Computed values

Within SevenNet-l3i5 (machine-learned potential), tetragonal Ga2 Ge1 Pt1 Sr1 [I4mm, no. 107] (at 10 gigapascals) is found to have a volume of 19 A^3/atom.

rhombohedral Al2 W5 [R-3m, no. 166] was studied in optB88-vdW, where its calculated bandgap equals 0.0 eV.

tetragonal Mn1 Pd8 [I4/mmm, no. 139] (AFM, alternating (110) planes) was studied in HSE06, where its net magnetic moment μ equals 0.0 μ_B/atom.

Within PBEsol, tetragonal Mn1 Nb4 [I4/m, no. 87] is found to have a lowest optical phonon frequency at Γ (imaginary shown as negative) of 156.2 cm⁻¹.

Within optPBE-vdW, MnNi2In3 [P4/mmm] (at 6 GPa) is found to have a net magnetic moment μ of 0.0 μ_B/atom.

trigonal Co4 Ni5 Ru1 [P3m1, no. 156] was studied in TM, where its mean density of states in a window of roughly ±0.2 eV centred on EF equals 1.244 states/eV per atom, its spin polarization near EF equals -61.47 % and its largest single-site spin moment (m_max) equals 1.762 Bohr magnetons.

cubic Cs2 F6 K1 Mo1 [Fm-3m, no. 225] was studied in WC, where its net magnetic moment μ equals 0.3 μ_B/atom.

Mg2Ga2O2Se3 [P-3m1] was studied in r2SCAN+D3(BJ), where its calculated bandgap equals 0.6 eV.

CsCl-type strontium telluride (at 3 gigapascals) was studied in r2SCAN, where its absorption edge at α = 10 μm⁻¹ equals 2.143 eV, its reflectance at 589 nm equals 28.49 %, its index of refraction at 589 nm equals 3.225, its imaginary refractive index (589 nm) equals 0.434, its index of refraction at 193 nm equals 1.697 and its imaginary refractive index (193 nm) equals 1.910. In experiments on SrTe (Fm-3m) at ambient pressure, the refractive index is 2.41 (at 589 nm).

tetragonal Pd1 Sn3 Sr1 [I4mm, no. 107] was studied in HSE12, where its elastic modulus C33 equals 88.73 GPa, its elastic modulus C44 equals 26.55 GPa, its isotropic Poisson ratio (VRH) equals 0.328, its polycrystalline longitudinal sound velocity equals 3.742 km/s, its speed of sound (shear waves, polycrystal) equals 1.893 km/s and its elastic-constant Debye temperature TD equals 213.0 K.

Fe9Al8In4 [P1] (+1.5% biaxial strain in the (100) plane) was studied in r2SCAN, where its mean density of states in a window of roughly ±0.4 eV centred on EF equals 0.416 states/eV per atom, its spin polarization near EF equals -38.84 %, its largest single-site spin moment (m_max) equals 2.631 Bohr magnetons, its E_strained − E_unstrained equals 4.746 meV/atom and its mean biaxial stress (tension positive) equals 3.205 GPa.

Within HSE06+D3, monoclinic Br2 I1 Sn1 [C2/m, no. 12] ((001) biaxial strain, ε = -2%) is found to have a calculated bandgap of 2.9 eV.

Within HSE06+BSE, trigonal Ca1 Cl6 Cs1 Sb1 [P312, no. 149] is found to have a lowest direct exciton binding energy of 1.218 eV, a lowest dipole-allowed exciton energy of 3.243 eV and a refractive index at 589 nm including excitonic effects of 1.973.

Within PBEsol+DMFT, MgV3O8 [C2/m] is found to have a largest persistent d-electron local moment in the paramagnet of 0.961 Bohr magnetons and an instantaneous d-shell moment (maximum over sites) of 1.536 Bohr magnetons.

monoclinic Ca1 F5 Ti1 [C2/c, no. 15] was studied in r2SCAN+D3(BJ), where its volume equals 15 A^3/atom. Experiment gives it a volume of 14.94 Å³/atom (293 K, diffraction).

rhombohedral Al1 Au6 [R-3, no. 148] (at 10 gigapascals) was studied in PBEsol, where its volume equals 16 A^3/atom.

Within PBEsol, orthorhombic C2 Ge3 Si3 [Pmm2, no. 25] (under uniaxial strain of -2.4% in the [001] direction) is found to have a volume of 16 A^3/atom.

Within MVS, cubic CuAl2O4 (copper aluminate) [Fd-3m, no. 227] (under uniaxial strain of -0.5% in the [001] direction) is found to have a net magnetic moment μ of 0.1 μ_B/atom.

Within PBEsol, orthorhombic Be2 Cd3 Se4 Te1 [Imm2, no. 44] (remark: doubtful) is found to have a harmonic mean of the directional hole effective masses of 0.238 m₀.

triclinic C6H2B2Cl2O4 [P-1, no. 2] (at 1 gigapascals) was studied in TASK (remark: doubtful), where its electron band mass equals 2.61 m₀.

tetragonal Cu5 Ni3 [P4mm, no. 99] (under uniaxial strain of +2% in the [110] direction) was studied in PBEsol, where its mean density of states in a window of roughly ±0.2 eV centred on EF equals 0.961 states/eV per atom, its E_strained − E_unstrained equals 2.301 meV/atom and its longitudinal stress in uniaxial tension (+) or compression (−) equals 3.297 GPa.

Within r2SCAN0, trigonal Al1 As2 In3 Sb2 [P3m1, no. 156] is found to have a calculated minimum direct band gap of 0.828 eV.

BaIrPb [P4/nmm] (at 8 GPa) was studied in PBEsol (remark: doubtful: two programs disagree under PBEsol), where its imaginary refractive index (193 nm) equals 1.956.

Within LDA, Mn2FeNi3 [P4/mmm] (remark: doubtful) is found to have a formation energy of 0.0 eV per atom.